compound; space group; method; cell volume per atom [Å^3/atom]; expt.
TeSeO4; #46; MACE-MPA-0 (machine-learned potential); 16.9; TeSeO4 (P1): volume = 15.14 Å³/atom (diffraction)